With r²SCAN, we obtain for LaTi2PtAl5 (space group I4mm, tetragonal) a bulk modulus B of 108 GPa. With GGA-PBE, we obtain for Tb6Ni7Ga5 (space group Cm) a bulk modulus B of 92 GPa. Calculations on CdSeSO7 (space group P-1, triclinic) with r²SCAN yield a bulk modulus B of 12 GPa. With r2SCAN+U, we obtain for LiMnCrO4 (space group Imma, orthorhombic) a bulk modulus B of 141 GPa. Calculations on Cs2PtBr6 (space group P-3m1) with r2SCAN+rVV10 yield a bulk modulus B of 15 GPa. With r²SCAN, we obtain for KInF4 (space group Cmc2_1, orthorhombic) a bulk modulus B of 25 GPa. Calculations on BaBeO2 (space group Cmce, orthorhombic) with r²SCAN yield a bulk modulus B of 107 GPa. With r²SCAN, we obtain for LiYSi (space group P-62m, hexagonal) a bulk modulus B of 65 GPa. With r²SCAN, we obtain for Ag3BO3-II a bulk modulus B of 76 GPa. With r²SCAN, we obtain for CrMn (space group Pm-3m, cubic) a bulk modulus B of 84 GPa. With r²SCAN, we obtain for LaHg2 (space group P6/mmm, hexagonal) a bulk modulus B of 57 GPa. Calculations on Rb2NaGaP2 (space group Ibam) with r2SCAN+rVV10 yield a bulk modulus B of 27 GPa. With r²SCAN, we obtain for Eu3InO (space group Pm-3m, cubic) a bulk modulus B of 50 GPa. Calculations on Sn2Mo3O8 (space group R3m, rhombohedral) with r2SCAN+rVV10 yield a bulk modulus B of 52 GPa. With r²SCAN, we obtain for LuZrHgGa2 (space group Pmc2_1, orthorhombic) a bulk modulus B of 96 GPa. With r²SCAN, we obtain for Pt2CdZn3 (space group Cmmm, orthorhombic) a bulk modulus B of 119 GPa. Calculations on TlBiF4 (space group P4/mmm, tetragonal) with r²SCAN yield a bulk modulus B of 66 GPa. Calculations on ScMgPd2 (space group Fm-3m) with r²SCAN yield a bulk modulus B of 112 GPa. Calculations on Ce2Rh2In (space group P4/mbm, tetragonal) with r²SCAN yield a bulk modulus B of 97 GPa. Calculations on ZrTiSe2 (space group P-6m2) with r²SCAN yield a bulk modulus B of 123 GPa. Calculations on Rb3WO3F3 (space group R3, rhombohedral) with r2SCAN+rVV10 yield a bulk modulus B of 39 GPa. With r2SCAN+U, we obtain for FeRuO4 (space group Cmmm, orthorhombic) a bulk modulus B of 202 GPa. Calculations on MnRhPtZn (space group F-43m, cubic) with r²SCAN yield a bulk modulus B of 187 GPa. With r²SCAN, we obtain for scheelite-type YAsO4 a bulk modulus B of 159 GPa. When it is measured, the bulk modulus is 149 GPa (powder, 295 K, synchrotron XRD in a diamond-anvil cell).